Computed values

Within DFT-PBEsol, BeTe (F-43m) is found to have a bulk modulus of 60 GPa. In experiments on it, the bulk modulus is 66.8 GPa (zinc blende (B3), powder, 300 K). Within DFT-PBEsol, BaCaCdSb2 (Cmc21) is found to have a bulk modulus of 38 GPa. Within DFT-PBEsol, trigonal TaMoFe$_4$ (P$\bar{3}$m1, trigonal) (remark: doubtful) is found to have a bulk modulus of 251 GPa. Within MACE-MPA-0 (machine-learned potential), orthorhombic Mo$_2$CoRh$_5$ (Amm2, orthorhombic) is found to have a bulk modulus of 289 GPa. IrAlO4 (P21/c) was studied in MACE-MPA-0 (machine-learned potential), where its bulk modulus equals 192 GPa. Within DFT-r2SCAN, triclinic Y$_8$Si$_3$Ge$_5$O$_{28}$ (P1, triclinic) (remark: doubtful: the cell isn't fully relaxed) is found to have a bulk modulus of 150 GPa. Within HSEsol, monoclinic Na$_2$LaSbS$_4$ (P2/m, monoclinic) is found to have a bulk modulus of 45 GPa. tetragonal La$_2$PdN$_2$ (I4/mmm, tetragonal) was studied in DFT-PBEsol, where its bulk modulus equals 120 GPa. Sc5GeSe2S3 (C2/m) was studied in DFT-r2SCAN, where its bulk modulus equals 79 GPa. Within DFT-r2SCAN, monoclinic V$_2$OH$_4$ (C2/m, monoclinic) is found to have a bulk modulus of 153 GPa. Within DFT-r2SCAN, Hg2Cd4SeSTe4 (C222) is found to have a bulk modulus of 45 GPa. monoclinic Ru$_2$IrRhCo$_3$ (Pm, monoclinic) was studied in PET-OMat-S (machine-learned potential), where its bulk modulus equals 216 GPa. monoclinic RbBe$_2$F$_5$ (C2, monoclinic) was studied in DFT-PBEsol, where its bulk modulus equals 18 GPa. Within MEAM (force field), monoclinic Ni$_7$Al$_3$ (C2/m, monoclinic) is found to have a bulk modulus of 173 GPa. Within MACE-MPA-0+D3(BJ) (machine-learned potential), rhombohedral CdPb$_3$Ta$_4$O$_{14}$ (R$\bar{3}$m, rhombohedral) is found to have a bulk modulus of 174 GPa. Within PET-OMAD-S (machine-learned potential), Pt3Ag7 (Pmm2) is found to have a bulk modulus of 151 GPa. tetragonal NbFe$_4$Pt$_5$ (P4/mmm, tetragonal) was studied in DFT-PBEsol, where its bulk modulus equals 232 GPa. Within DFT-r2SCAN, triclinic Be$_2$GeSiAs$_3$P (P1, triclinic) is found to have a bulk modulus of 84 GPa. Mg4Ag5AuInHg (P2/m) was studied in PET-MAD-S 1.6 (machine-learned potential), where its bulk modulus equals 70 GPa. Within DFT-PBEsol, rhombohedral Ba$_2$Pt$_6$AlP (R$\bar{3}$m, rhombohedral) is found to have a bulk modulus of 123 GPa. rhombohedral Sr$_2$CaPt$_7$Al$_2$ (R$\bar{3}$m, rhombohedral) was studied in DFT-PBEsol, where its bulk modulus equals 135 GPa. Within MACE-MPA-0 (machine-learned potential), CuIrS2 (P2/m) is found to have a bulk modulus of 107 GPa. rhombohedral La$_2$AuAl$_6$Ge$_4$ (R$\bar{3}$m, rhombohedral) was studied in PET-OMAD-S (machine-learned potential), where its bulk modulus equals 76 GPa. Within SevenNet-0 (machine-learned potential), HfTi3Mn3Ir (Pmmm) is found to have a bulk modulus of 188 GPa. Within SevenNet-0 (machine-learned potential), orthorhombic TiNb$_3$NiCu$_3$ (Pmm2, orthorhombic) (remark: doubtful: it relaxed to a cell whose proportions differ from the given one's by over 8%) is found to have a bulk modulus of 179 GPa. Hf2TiS4Se2 (P-3m1) was studied in vdW-DF2, where its bulk modulus equals 32 GPa. Within PET-MAD-S 1.6 (machine-learned potential), SrYLuF8 (C2) is found to have a bulk modulus of 92 GPa. tetragonal Sr$_4$PbS$_5$ (I4/m, tetragonal) was studied in DFT-PBEsol, where its bulk modulus equals 55 GPa. Within DFT-PBEsol, orthorhombic Fe$_2$GeO$_5$ (Cmcm, orthorhombic) is found to have a bulk modulus of 132 GPa. cubic Mn$_2$IrAl (F$\bar{4}$3m, cubic) was studied in MACE-MPA-0 (machine-learned potential), where its bulk modulus equals 151 GPa. Within PET-OMAD-S (machine-learned potential), orthorhombic In$_2$AlAs$_3$ (C222$_1$, orthorhombic) is found to have a bulk modulus of 57 GPa. cubic MgCd$_3$Te$_4$ (P$\bar{4}$3m, cubic) was studied in DFT-PBEsol, where its bulk modulus equals 40 GPa.